First-principles data

With r²SCAN, we obtain for In2ICl (C2/m) (remark: doubtful: it relaxed to a cell whose proportions differ from the given one's by over 8%) a Debye temperature from elastic constants of 118.8 K. Calculations on MgHgSeTe (Cm) with r²SCAN yield a Debye temperature from elastic constants of 164.1 K. Calculations on NiP2 (P21/c) with PET-OMAD-S (machine-learned potential) yield a Debye temperature from elastic constants of 520.8 K. With r²SCAN, we obtain for SrAgO2 (P4/mmm) a Debye temperature from elastic constants of 391.9 K. With PBEsol, we obtain for LiBeAs (P63mc) a Debye temperature from elastic constants of 561.6 K. Calculations on ScInCdAl (Pmmm) with PBEsol yield a Debye temperature from elastic constants of 343.6 K. With HISS+SOC, we obtain for CsSiS3 (P-1) a Debye temperature from elastic constants of 227.8 K. Calculations on RbCsGaF5 (Pmmm) with PBEsol yield a Debye temperature from elastic constants of 225.8 K. With PBEsol, we obtain for Ti2ZrRh (P4/mmm) a Debye temperature from elastic constants of 335.9 K. Calculations on TiPdNiAu (I-4m2) with PBEsol yield a Debye temperature from elastic constants of 350.0 K. With LDA, we obtain for ZnSnSbBi (R3m) a Debye temperature from elastic constants of 173.3 K. With PBEsol, we obtain for AgZnSH (R-3m) a Debye temperature from elastic constants of 166.5 K. With r²SCAN, we obtain for Al6TeO12 (R-3) a Debye temperature from elastic constants of 820.2 K. Calculations on HfNb3C2N2 (Pmmm) with PBEsol yield a Debye temperature from elastic constants of 645.9 K. With PBEsol, we obtain for Ag4Zn (Immm) a Debye temperature from elastic constants of 214.2 K. Calculations on TaPd (P4/mmm) with WC yield a Debye temperature from elastic constants of 309.2 K. With PBEsol, we obtain for HfAuSn (F-43m) a Debye temperature from elastic constants of 166.4 K. Calculations on Ag3As11 (Cm) with PBEsol yield a Debye temperature from elastic constants of 222.0 K. With PBEsol, we obtain for CoPdSn2 (P-3m1) a Debye temperature from elastic constants of 287.3 K. Calculations on TaIrPdNi (I-4m2) with PBEsol yield a Debye temperature from elastic constants of 371.2 K. Calculations on NaCa2AsO (P4/mmm) with PBEsol yield a Debye temperature from elastic constants of 467.7 K. With PBEsol, we obtain for La6As2SbBi3 (C2/m) a Debye temperature from elastic constants of 216.2 K. Measurements on IrGe (Pnma) find a Debye temperature of 158 K (orthorhombic MnP-type, ceramic, calorimetric, low-temperature specific heat fit below 6 K). Calculations on IrGe (Pnma) with PBEsol yield a Debye temperature from elastic constants of 287.8 K. With PBEsol, we obtain for MgRhPtAl (F-43m) a Debye temperature from elastic constants of 325.1 K. With PBEsol, we obtain for LaInCu2O4 (P-3m1) a Debye temperature from elastic constants of 267.2 K. With PBEsol, we obtain for BaB2SiS6 (P1) a Debye temperature from elastic constants of 384.1 K. With PBEsol, we obtain for V2O5 (C2/m) a Debye temperature from elastic constants of 432.0 K. With PBEsol, we obtain for Sr4GeS5 (I4/mmm) a Debye temperature from elastic constants of 336.1 K. Calculations on Ir2PdZn3 (Cmmm) with PBEsol yield a Debye temperature from elastic constants of 342.7 K. With PBEsol, we obtain for K2PbGeBr6 (R3) a Debye temperature from elastic constants of 136.7 K. With PBEsol, we obtain for SrPtGe2 (R-3m) a Debye temperature from elastic constants of 212.4 K. Calculations on Cd2V2O7 (C2/m) with PBEsol yield a Debye temperature from elastic constants of 338.6 K.